DFT results

r²SCAN+U with the gap of HSE06, with independent particles run on LiNiAsO4 [Imma, #74] finished: imaginary part of the film's refractive index at 248 nm = 0.02, thin-film refractive index (n) at λ = 248 nm = 2.26
DFT (r2SCAN) run on KGeON [Pca21, #29] finished: cell volume per atom = 15 Å³ per atom
r²SCAN+rVV10 run on KAg3Te2 [C2/m, #12], (11-2) facet finished: E_surf = 0.4 J/m²
DFT (r2SCAN) run on BiMg2VO6 [Cmcm] finished: cell volume per atom = 13 Å³ per atom
DFT (r2SCAN) run on silver subfluoride (Ag2F) [P-3m1], (0001) surface finished: E_surf = 0.8 J/m²
Meep, on r²SCAN+rVV10 run on Bi4InSe7 [P-3m1, #164] finished: wire grid polarizer contrast ratio at 193 nm = 6.2 dB, TM transmittance of the wire-grid polarizer at 193 nm = 20 %
DFT (r2SCAN) run on RbCo3O6 [C2/m, #12] finished: largest site-resolved magnetic moment = 0.90 μB, saturation magnetisation μ_0M_s = 0.00 T, ferromagnetic stabilization energy relative to the lowest competing magnetic order = -25 meV per magnetic atom
r²SCAN+D4 run on Y2GeCl2 [R-3m, #166], (0001) facet finished: E_surf = 0.1 J/m²
BSE on r²SCAN run on Nd5O4(TeO3)2Cl3 [C2/m] finished: linear dichroism in Cl K-edge XAS = 0.19 Mb, energy of the first Cl K-edge peak below the conduction band minimum (BSE) = -1.8 eV
r²SCANh run on ordered Cd0.25Zn0.75S [Pmn21, #31] finished: calculated minimum direct energy gap = 3.02 eV, calculated E_gap with SO coupling = 3.01 eV, mass density = 4.34 g/cc, decomposition energy ΔEd (compound minus competing phases) = 8 meV/atom [measured: Cd0.25Zn0.75S (alloy, P63mc): band gap 3.2 eV (film, optical absorption)]
r²SCAN with the coupling to phonons run on Hf8C3N2 [C2/m, #12] finished: electronic specific heat coefficient γ calculated with r2SCAN = 15.22 mJ/(mol K²)
hybrid DFT (HSE06) run on CdAsP [Pna21, #33] finished: calculated electronic band gap = 1.9 eV
hybrid DFT (HSE06) run on Ge5Te6 [P-31c], temperature: 300 (remark: k-mesh untested) finished: κL along the highest-κL direction (BTE, HSE06, 300 K) = 0.53 W/m·K, κL,avg (300 K, isotopically pure, BTE, HSE06) = 0.51 W/m·K, κph(300 K) along a from HSE06 Boltzmann transport calculations = 0.53 W/m·K, κL along b at room temperature (BTE, HSE06) = 0.53 W/m·K, c-axis lattice thermal conductivity at room temperature from the Boltzmann transport equation with HSE06 = 0.46 W/m·K
G₀W₀@r²SCAN, with spin-orbit coupling where it matters, averaged at 300 K, over all directions run on Ag2ZnSiTe4 [I-4, #82] finished: average electron effective mass (G0W0) = 0.132 m_0
DFT (r2SCAN) run on ZnAl2 [P-3m1, #164] finished: cell volume per atom = 15 Å³ per atom
Boltzmann equation in PET-MAD, on a structure that the potential relaxed and DFT didn't run on CaSc2Te4 [C2/m], temperature: 300 finished: wave-like tunneling fraction of κL at room temperature from the Boltzmann transport equation with a machine learning potential = 3.83 %, four-phonon scattering fraction for heat-carrying phonons at room temperature (BTE, MLIP) = 7.0 %, Λ at κ_cum/κL = 0.5 (MLP-based phonon BTE, 300 K) = 31.1 nm, a-axis lattice thermal conductivity at room temperature (BTE, machine-learned potential) = 1.80 W/m·K, b-axis lattice thermal conductivity at room temperature (machine-learned interatomic potential, phonon BTE) = 4.18 W/m·K, MLIP-based BTE lattice thermal conductivity along c at room temperature = 3.05 W/m·K